Calculated properties

[SevenNet-l3i5 (machine-learned potential)] NbTaC (P3m1, No. 156) (remark: without LO-TO splitting): highest optical phonon frequency at Γ = 653 cm-1
[r2SCAN] Ga2Al2PAs3 (P-4m2, No. 115), -0.5% biaxial strain parallel to (001) (remark: without LO-TO splitting): highest optical phonon frequency at Γ = 431 cm-1
[PBE] MgAgAs-type HfNiSn (remark: without LO-TO splitting): highest optical phonon frequency at Γ = 219 cm-1
[PET-MAD-S 1.6 (machine-learned potential)] Ge3Si (P3m1, No. 156), -0.5% [0001] uniaxial strain (remark: without LO-TO splitting): highest optical phonon frequency at Γ = 395 cm-1
[EAM (force field)] CoPtPdNi (Pmmm, No. 47) (remark: without LO-TO splitting): highest optical phonon frequency at Γ = 258 cm-1
[PET-OMat-S (machine-learned potential)] HfZrO4 (P-4m2, No. 115) (remark: without LO-TO splitting): highest optical phonon frequency at Γ = 640 cm-1
[PET-OMat-S (machine-learned potential)] PdNi (P-6m2) (remark: without LO-TO splitting): highest optical phonon frequency at Γ = 245 cm-1
[PET-OMAD-S (machine-learned potential)] ZrHfC2 (R-3m), on the lattice of ZrTaC2 (remark: without LO-TO splitting): highest optical phonon frequency at Γ = 723 cm-1
[PBEsol] Zn4SSe2Te (Pm, No. 6) (remark: without LO-TO splitting): highest optical phonon frequency at Γ = 302 cm-1
[MACE-MPA-0 (machine-learned potential)] MnFeCo (P3m1, No. 156) (remark: without LO-TO splitting): highest optical phonon frequency at Γ = 217 cm-1
[PBE] B2 HfCo (Pm-3m) (remark: without LO-TO splitting): highest optical phonon frequency at Γ = 171 cm-1
[MACE-MPA-0 (machine-learned potential)] PbCaHf2O6 (I-42m, No. 121) (remark: without LO-TO splitting): highest optical phonon frequency at Γ = 776 cm-1
[GFN1-xTB (tight binding)] hcp Rh (P63/mmc), at 6 GPa (remark: without LO-TO splitting): highest optical phonon frequency at Γ = 199 cm-1
[MACE-MPA-0 (machine-learned potential)] LuTaO4 (P-4m2, No. 115) (remark: without LO-TO splitting): highest optical phonon frequency at Γ = 657 cm-1
[PBE] wurtzite BN, -2.4% [1-100] uniaxial strain (remark: without LO-TO splitting): highest optical phonon frequency at Γ = 1127 cm-1 [experiment: unstrained BN (hexagonal, AA' stacking, P63/mmc): highest zone-centre phonon = 1367 cm⁻¹ (infrared spectroscopy)]
[LDA] SnBiSbS4 (I-4m2, No. 119) (remark: without LO-TO splitting): highest optical phonon frequency at Γ = 227 cm-1